DFT results

Ga$_3$B$_2$N$_5$ in I$\bar{4}$m2
functional: LAK
reciprocal of the direction-averaged inverse hole effective mass: 0.531 m_e

Li$_2$MnF$_5$ in C2/c
functional: PBEsol+U
remark: not the ground state
magnetization M: 0.50 Bohr magnetons per atom

trivanadium silicide in Fm$\bar{3}$m
functional: PBEsol
density of states within about 0.2 eV of the Fermi energy: 1.228 states/eV per atom
⟨v$_F$⟩: 2.081 10⁵ m/s

CdPbS$_2$ in P4/mmm, on the lattice of MgPbS2
functional: WC
density of states within about 0.2 eV of the Fermi energy: 0.134 states/eV per atom

Al$_4$P$_2$AsSb in R3m
functional: r2SCAN+SOC
incompressibility: 75 GPa

manganese(II) selenide in P6$_3$/mmc, +1.5% biaxial strain in the (10-10) plane
functional: PBE
mean atomic volume: 19.4 Å³ per atom
expt.: unstrained MnSe (P63mc): volume = 24.70 Å³/atom (diffraction)

C11b Cr$_2$Al in I4/mmm, +2% uniaxial strain along [110], other dimensions held
functional: CHGNet 0.3.0 (machine-learned potential)
remark: without LO-TO splitting
highest-frequency Γ mode without LO–TO splitting: 315 cm⁻¹

SnZn$_4$S$_3$Se$_2$ in R3m
functional: PBE
reciprocal of the direction-averaged inverse hole effective mass: 0.424 m_e

NaLiHgTe$_2$ in P$\bar{4}$m2
functional: WC
CBM effective mass: 0.06 m_e

Nowotny–Juza lithium zinc phosphide, +2% biaxial strain in the (001) plane, other dimensions held
functional: PBE
remark: doubtful
mean clamped-ion dielectric constant: 10.28
n$_{avg}$ (long-wavelength limit, mean over directions): 3.206

ScInP$_2$ in P4/mmm
functional: LDA
density of states within about 0.2 eV of the Fermi energy: 0.357 states/eV per atom
⟨v$_F$⟩: 5.436 10⁵ m/s

Nb$_2$WMoS$_8$ in Pmm2, -1% biaxial strain in the (010) plane
functional: r2SCAN+D3(BJ)
calculated VBM–CBM gap: 0.00 eV

AlB$_3$N$_2$P$_2$ in P3m1
functional: HSE06@PBE
calculated E$_g$^dir: 1.070 eV

Ti4AlN3 in P63/mmc, -1% biaxial strain in the (0001) plane
functional: PBEsol
a: 2.935 Å
cell parameter along the c axis: 23.39 Å
ρ: 4.960 g/cm3
mean nearest-neighbour (NN) spacing: 2.156 Å
shortest center-to-vertex distance in the Ti coordination polyhedron: 2.041 Å
maximum distance from Ti to its first-shell neighbors: 2.110 Å
expt.: unstrained Ti4AlN3 (P63/mmc): a = 2.988, c = 23.372 Å (Rietveld refinement of neutron and X-ray powder diffraction); unstrained Ti4AlN3 (hexagonal, P63/mmc): density = 4.77 g/cm³ (calculated from lattice parameters)

PbZrO3 in Pnma, +3% uniaxial strain along [010], other dimensions held
functional: PBEsol
calculated VBM–CBM gap: 2.66 eV

rhodium silicide in P2$_1$/c, -2.25% biaxial strain in the (001) plane, other dimensions held
functional: PBE
mean nearest-neighbour (NN) spacing: 2.388 Å
shortest center-to-vertex distance in the Rh coordination polyhedron: 2.388 Å
maximum distance from Rh to its first-shell neighbors: 2.981 Å

Cu$_2$CdSnO$_4$ in P4mm
functional: rVV10
mean atomic volume: 14.6 Å³ per atom

Ta2NbP3 in P-3m1
functional: PBEsol
density of states within about 0.2 eV of the Fermi energy: 0.658 states/eV per atom
modulus of rigidity (Hill average): 84.85 GPa
Young's modulus E in the Hill approximation: 222.0 GPa
single-crystal elastic constant C11: 304.5 GPa
single-crystal elastic constant C12: 111.3 GPa
single-crystal elastic constant C13: 163.6 GPa

cobalt iodide, ultrathin sheet
functional: PET-OMat-S (machine-learned potential)
minimum optical phonon frequency ω$_{min}$ at the Γ point (imaginary modes negative): 54.45 cm⁻¹

YTaN2F2 in P-4m2
functional: PBE
ΔE$_f$: -2.17 eV per atom

HfNb3Si2C6 in P3m1
functional: LDA
remark: doubtful: it includes the strain energy of another functional's geometry
ΔE$_f$: 0.01 eV per atom

smithsonite (zinc carbonate) in R$\bar{3}$c, +2.25% biaxial strain in the (0001) plane
functional: PBEsol
calculated E$_g$^dir: 4.495 eV

SiSeI2 in C2/m
functional: LDA
remark: doubtful: it includes the strain energy of another functional's geometry
ΔE$_f$: -0.20 eV per atom

GeSi2N4 in Pm, +0.5% biaxial strain in the (100) plane
functional: PBEsol
maximum distance from Si to its first-shell neighbors: 1.775 Å
out-of-plane strain normal to (100): -0.401 %